Simulation summary

Au2GaAsSe4 in I-4, no. 82 by DFT-r2SCAN => volume per atom 26 Å³/atom
YSiGe in P-6m2, no. 187, P-6m2 ordering, 100% unlike pairs by DFT-PBEsol => volume per atom 20 Å³/atom
calcium cobalt nickel silicide CaCoNiSi2 in I-4m2, no. 119, in the unit cell of CaCoNiGe2 by DFT (LDA) => magnetic moment 0.0 μB/atom
CrSCl in Pmmn, no. 59 by rev-vdW-DF2 => magnetic moment 1.0 μB/atom
MgLi2SiS4 in P1 by DFT-r2SCAN => photon energy at which the absorption coefficient reaches 10 μm⁻¹ 4.343 eV, R(589 nm) 13.81 %, n(589 nm) 2.183, extinction coefficient at 589 nm 0.000, n(193 nm) 2.552, extinction coefficient at 193 nm 1.277
strontium ruthenium aluminum oxide Sr2RuAlO6 in Fm-3m, no. 225, biaxially strained by +2% in the (001) plane, cell otherwise fixed by BEEF-vdW (remark: not the ground state; doubtful: the gap is so narrow that the bands may be crossed or inverted) => calculated E_gap 0.1 eV
cubic NaTaO3 in Pm-3m, no. 221 by mTASK (remark: doubtful) => electron effective mass 0.43 m₀
C2H8CoN2O4Te2 in P21/c, no. 14, under 8 GPa pressure by r2SCAN+rVV10 => volume per atom 10 Å³/atom
Np2Rh2Sn in P4/mbm, +3% uniaxial strain along [001] by DFT-HSE06 => calculated E_gap 0.0 eV
AgAuZnSiTe4 in I-4, no. 82 by DFT-HSE06 => calculated lowest direct band-gap energy E_dir 0.652 eV
L10-ordered FeAu by PET-OMat-S (machine-learned potential) => ΔH_f 0.2 eV/atom
TlOBr in Pmmn, no. 59 by r2SCAN+D3(BJ) => shear modulus (VRH average) 15.27 GPa, Young's modulus (Voigt–Reuss–Hill average) 39.37 GPa, Poisson's ratio (Voigt–Reuss–Hill average) 0.289
Zr4Ti4ZnAg3 intermetallic in I4mm, no. 107 by r2SCAN+SOC => volume per atom 19 Å³/atom
AuSn2Sb3 in Cc by DFT-r2SCAN => length of lattice vector a 7.921 Å, unit-cell edge length b 13.75 Å, c-axis length 7.913 Å, theoretical density 6.541 g/cm³, average nearest-neighbor distance 2.730 Å, β (conventional cell) 109.6 deg
CmSi2 in I41/amd, no. 141 by DFT-r2SCAN => wavenumber of the lowest-lying optical phonon at the Brillouin zone centre (negative if imaginary) 78.78 cm^-1
Fe2Co3Ga intermetallic in C2/m, no. 12 by DFT-PBEsol => ΔH_f -0.1 eV/atom
BaSr3Au4Pb4 intermetallic in C2/m, no. 12 by DFT-r2SCAN => average distance from the Pb site to its 3 nearest neighbors 2.873 Å
Ge2Mg3ZnO6 in P4mm, no. 99 by rVV10 => ΔH_f -1.8 eV/atom
Ag2CdSnS2Se2 in Fmm2 by B3PW91 => calculated E_gap 1.2 eV
C22F14 in P21/c, no. 14, -3% biaxial strain parallel to (010) by HSE06+D3 => calculated lowest direct band-gap energy E_dir 1.276 eV, elastic strain energy 1.477 meV per atom, mean biaxial stress (tension positive) -0.712 GPa; vs observed: C22F14 (P21/c): band gap = 2.5 eV (film, 10 nm)
sodium copper lanthanum arsenide NaCu2LaAs2 in P-3m1, no. 164, in the unit cell of NaCu2LaP2 by DFT-HSE06 => calculated E_gap 0.0 eV
barium niobium oxide Ba2NbO4 in I4/mmm, no. 139 by DFT-r2SCAN => length of lattice vector a 4.107 Å, c-axis length 13.36 Å, theoretical density 6.361 g/cm³, average nearest-neighbor distance 2.231 Å
CaSrTi2O6 in I-42m, at 4 GPa by GW (G0W0@HSE06) => calculated lowest direct band-gap energy E_dir 4.189 eV
IrPTe in Pmn21, no. 31 by DFT-r2SCAN => electron effective mass 0.46 m₀
strontium ruthenium oxide SrRuO3 in Imma, no. 74, +2% biaxial strain parallel to (010) by DFT-r2SCAN => volume per atom 13 Å³/atom; vs observed: unstrained SrRuO3 (Pnma): volume = 12.08 Å³/atom (diffraction)
YSc2GaN4 in P1, P1 order with 54% unlike pairs by DFT-PBEsol (remark: doubtful: it relaxed to a cell whose proportions differ from the given one's by over 8%) => hole eff. mass (directional harmonic avg.) 0.496 m₀, relative energy taking the Cm atomic ordering with 54% unlike-species pairs as zero 16.55 meV per atom
rubidium osmium sulfide Rb3OsS4 in I4/mmm, no. 139 by DFT-HSE06 => highest spin magnetic moment among all atomic sites 0.824 μ_B
AgNaAl2Te4 in I-4 by AM05 => hole eff. mass (directional harmonic avg.) 0.406 m₀
Al2CuAgO4 in P-6m2 by MACE-MPA-0 (machine-learned potential) => ΔH_f -2.1 eV/atom
C10H12N2O8S2 in P-1, no. 2, -2% biaxial strain parallel to (001) by r2SCAN+D3(BJ) => calculated E_gap 3.8 eV
YCu2Sn2 intermetallic in P4/nmm, no. 129 by DFT-HSE06 => density of states within about 0.2 eV of the Fermi energy 0.264 states/eV per atom
Co2In3MnS8 in R-3m by DFT-PBEsol => ΔH_f -0.4 eV/atom